## monoclinic BiLaO4 (C2/c, monoclinic)
r2SCAN+D4 results
remark: without LO-TO splitting
highest Γ-point phonon frequency: 631 1/cm

## tetragonal sodium cadmium phosphate (I-4, tetragonal), -1.5% biaxial strain in the (100) plane
DFT (LDA) results
atomic volume: 14.5 Å³ per atom
expt.: unstrained NaCdPO4 (Pna21): volume = 12.71 Å³/atom (diffraction)

## tetragonal MnLiBr4 (I-4, tetragonal)
DFT-PBEsol results
conduction-band effective mass: 1.60 m0

## cubic VLuBa2O6 (Fm-3m, cubic)
DFT-HSE06 results
calculated smallest direct gap: 2.939 eV

## tetragonal PtPdZr4 (P4/mmm, tetragonal)
optB88-vdW results
calculated bandgap energy: 0.00 eV

## trigonal Sn2Si3C4Ge (P3m1, trigonal), -0.5% uniaxial strain along [11-20]
DFT-HSE06 results
mean density of states in a window of roughly ±0.2 eV centred on EF: 0.081 states/eV per atom
ΔE vs. the undeformed cell: 0.263 meV/atom
axial stress under uniaxial loading (tensile positive): -1.251 GPa

## Ti4TaPd3 (P4/mmm)
LDA (VWN) results
calculated bandgap energy: 0.00 eV

## hexagonal beryllium oxide (P63/m, hexagonal)
DFT (LDA) results
relative total energy (P42/mnm phase taken as zero): 65.85 meV/atom

## tetragonal In2PN (P-4m2, tetragonal)
mBEEF results
excess enthalpy over a mechanical mixture of F-43m InP and F-43m InN: 158.1 meV/atom

## monoclinic CuCrTe4 (P2/m, monoclinic), on the lattice of CrAuTe4
PET-OMat-S (machine-learned potential) results
remark: without LO-TO splitting
highest Γ-point phonon frequency: 211 1/cm

## cubic YLaCd4 (F-43m, cubic)
DFT-HSE06 results
calculated bandgap energy: 0.00 eV

## YAgSe2 (P-3m1)
r2SCAN+D3(BJ)-ATM results
conduction-band effective mass: 0.59 m0

## monoclinic Au5Pt (C2/m, monoclinic)
DFT-PBEsol results
remark: without LO-TO splitting
highest Γ-point phonon frequency: 164 1/cm

## TiAuZnIn (F-43m)
DFT-HSE06 results
mean density of states in a window of roughly ±0.2 eV centred on EF: 0.520 states/eV per atom
⟨vF⟩: 4.038 10⁵ m/s

## tetragonal InAg3Mg4 (P4/mmm, tetragonal)
DFT-PBEsol results
atomic volume: 18.7 Å³ per atom

## NaAsS2 (Pm)
PET-OMat-S (machine-learned potential) results
K0: 22 GPa

## tetragonal Cd5SeTe4 (I-4, tetragonal)
DFT-PBEsol results
remark: doubtful: two programs disagree under PBEsol
one-third of the trace of the high-frequency dielectric tensor: 8.979
n∞ (orientational average): 2.997

## Al3B2As5 (R3m), +2.4% biaxial strain in the (10-10) plane, other dimensions held
PET-OMat-S (machine-learned potential) results
ΔE vs. the undeformed cell: 13.64 meV/atom
mean in-plane stress σ∥ (positive = tensile): 4.407 GPa

## CuAu2InSb2 (P-4m2)
r2SCAN-L results
mean density of states in a window of roughly ±0.2 eV centred on EF: 0.350 states/eV per atom

## tetragonal Ag3RuY4 (P4/mmm, tetragonal)
PET-OMat-S (machine-learned potential) results
remark: without LO-TO splitting
highest Γ-point phonon frequency: 194 1/cm

## MgZn5S6 (Pmm2)
DFT-r2SCAN results
lowest zone-center optical phonon frequency (negative if imaginary): 56.38 1/cm
orientation-averaged phonon thermal conductivity at room temperature: 19.16 W/m·K
mean phonon thermal conductivity κph at room temperature, excluding phonon-isotope scattering: 20.00 W/m·K

## TaZn5 (P-62m), on the lattice of TaAu5
WC results
calculated bandgap energy: 0.00 eV

## tetragonal PdW4Si5 (P4/mmm, tetragonal)
DFT-HSE06 results
mean density of states in a window of roughly ±0.2 eV centred on EF: 0.517 states/eV per atom

## orthorhombic Cu4AgLi5 (Cmmm, orthorhombic), -2.25% uniaxial strain along [100]
DFT-r2SCAN results
lowest zone-center optical phonon frequency (negative if imaginary): 53.91 1/cm

## tetragonal Cu2La2GeSi (P4mm, tetragonal), on the lattice of La2Ru2GeSi
DFT-r2SCAN results
mean density of states in a window of roughly ±0.2 eV centred on EF: 0.449 states/eV per atom
intraband plasma frequency ωp (isotropic average): 2.333 eV
in-plane Drude plasma frequency: 2.742 eV
ħω_p,c: 1.134 eV
direction-averaged ρλ: 44.43 10⁻¹⁶ Ω m²
ρλ perpendicular to the c-axis: 33.63 10⁻¹⁶ Ω m²

## In (Im-3m)
OFR2 results
atomic volume: 26.0 Å³ per atom
expt.: In (I4/mmm): volume = 25.49 Å³/atom (diffraction)

## MgHg2Te3 (P3m1)
DFT-PBEsol results
G_VRH: 12.70 GPa
E_Hill: 34.42 GPa
single-crystal elastic constant C11: 61.88 GPa
single-crystal elastic constant C12: 32.31 GPa
single-crystal elastic constant C13: 26.67 GPa
single-crystal elastic constant C33: 61.68 GPa

## tetragonal CuTiHf (I4mm, tetragonal), -3% uniaxial strain along [100]
DFT-r2SCAN results
atomic volume: 16.7 Å³ per atom

## cubic AgZnSrBa (F-43m, cubic)
DFT-HSE06 results
single-crystal elastic constant C44: 14.30 GPa
VRH Poisson's ratio: 0.252
vL (polycrystal): 2.842 km/s
polycrystalline shear wave velocity: 1.636 km/s
Debye temperature derived from elastic moduli: 168.3 K

## monoclinic Mo5Ta (P2/m, monoclinic), +2% uniaxial strain along [100], other dimensions held
WC results
mean density of states in a window of roughly ±0.2 eV centred on EF: 0.516 states/eV per atom
ΔE vs. the undeformed cell: 8.030 meV/atom
axial stress under uniaxial loading (tensile positive): 7.845 GPa

## tetragonal Bi2Na2O2SSe (P4mm, tetragonal), +1.5% uniaxial strain along [001]
PET-OMAD-S+D3(BJ) (machine-learned potential) results
atomic volume: 18.2 Å³ per atom

## orthorhombic Cr3VB2 (Fmm2, orthorhombic)
r2SCAN+rVV10 results
atomic volume: 9.5 Å³ per atom